Q: What does HSE06 give for orthorhombic CaNiOS in Cmc21?
A: The calculated E_gap is 0.00 eV.

Q: What does r2SCAN+rVV10 give for monoclinic C6H12 in P21/c (external pressure of 2 GPa)?
A: The calculated E_gap is 7.23 eV.

Q: What does LDA give for tetragonal WCo2Pt in P4/mmm?
A: The calculated E_gap is 0.00 eV.

Task: estimate the rev-vdW-DF2 result for rhombohedral ZnTe (zinc telluride) in R-3m.
Answer: calculated E_gap 0.66 eV
In the lab, ZnTe (F-43m) shows a band gap of 2.26 eV.